First-principles data

formula, space group, system, measured, functional, result
Zn2Cd3Mg3O8, C2/m, "aluminum on the zinc site, substituted fraction x = 1/4", -, HSE06, calculated max. energy gap near E_F 2.391 eV; calculated E_LUMO − E_HOMO 0.000 eV
Cd5Rb2As4, Cmcm, "neutral missing cadmium atom (site 1 of 3), 44 atoms per supercell", -, HSE06, calculated max. energy gap near E_F 0.345 eV; calculated E_LUMO − E_HOMO 0.000 eV
BaSiO3, P212121, -, -, GW (G0W0 from r2SCAN), calculated max. energy gap near E_F 6.888 eV; calculated E_LUMO − E_HOMO 6.888 eV
NbRb2SeCl5, I4mm, "neutral missing rubidium atom, 36 atoms per supercell", -, HSE06, calculated max. energy gap near E_F 2.416 eV; calculated E_LUMO − E_HOMO 0.000 eV
MnRb2Br4, I4/mmm, "chlorine on the bromine site (next to 1 Mn), substituted fraction x = 1/16", -, HSE06, calculated max. energy gap near E_F 4.526 eV; calculated E_LUMO − E_HOMO 4.526 eV; net μ_spin per cell 0.000 Bohr magnetons; max. atomic spin moment m_s 4.628 Bohr magnetons
YFe2O4, C2/m, "neutral Y vacancy, 28-atom cell", -, HISS, calculated max. energy gap near E_F 2.306 eV; calculated E_LUMO − E_HOMO 0.034 eV; net μ_spin per cell 1 Bohr magnetons; max. atomic spin moment m_s 3.982 Bohr magnetons
Zn6MgO7, Imm2, "neutral missing oxygen atom (site 3 of 4), 28 atoms per supercell", -, LDA, calculated max. energy gap near E_F 1.098 eV; calculated E_LUMO − E_HOMO 1.098 eV
alpha-cristobalite GeO2, P41212, "Sc substituting for Ge, 1 in 8", "undoped GeO2 (rutile, P42/mnm): band gap = 4.68 eV (10 K, optical absorption)", mBJ, calculated max. energy gap near E_F 3.474 eV; calculated E_LUMO − E_HOMO 2.168 eV
CuFrO, Cmcm, -, -, HSE06, calculated max. energy gap near E_F 2.071 eV; calculated E_LUMO − E_HOMO 2.071 eV
skippenite (Bi2Se2Te), R-3m, "Lu substituting for Bi, 1 in 14", "undoped Bi2Se2Te (alloy, R-3m): band gap = 0.25 eV (ARPES at 10-80 K)", HSE06+D3(BJ), calculated max. energy gap near E_F 1.410 eV; calculated E_LUMO − E_HOMO 1.410 eV
LuH2O2Cl, Pnma, "sulfur on the chlorine site, substituted fraction x = 1/8", -, HSE06, calculated max. energy gap near E_F 3.323 eV; calculated E_LUMO − E_HOMO 1.815 eV; net μ_spin per cell 1 Bohr magnetons; max. atomic spin moment m_s 0.676 Bohr magnetons
ZnCdMg2Se4, I-42m, "iodine on the selenium site, substituted fraction x = 1/16", -, HSE06, calculated max. energy gap near E_F 2.460 eV; calculated E_LUMO − E_HOMO 0.000 eV
CdCu2SiS4, Pmn2_1, "platinum on the cadmium site, substituted fraction x = 1/4", "undoped CdCu2SiS4 (Pmn21): band gap = 2.52 eV (powder, UV/Vis/NIR diffuse reflectance)", HISS, calculated max. energy gap near E_F 1.513 eV; calculated E_LUMO − E_HOMO 0.932 eV
IrCaNaH6, F-43m, "neutral iridium-on-sodium antisite defect, 72 atoms per supercell", -, HSE06, calculated max. energy gap near E_F 2.293 eV; calculated E_LUMO − E_HOMO 2.293 eV; net μ_spin per cell 2 Bohr magnetons; max. atomic spin moment m_s 0.851 Bohr magnetons
ReBa2LiN4, P2_1/m, -, -, HISS, calculated max. energy gap near E_F 3.294 eV; calculated E_LUMO − E_HOMO 3.294 eV
Ga2Na2GeSe6, Fdd2, "indium on the germanium site, substituted fraction x = 1/4", -, HSE06, calculated max. energy gap near E_F 2.375 eV; calculated E_LUMO − E_HOMO 0.000 eV; max. atomic spin moment m_s 0.182 Bohr magnetons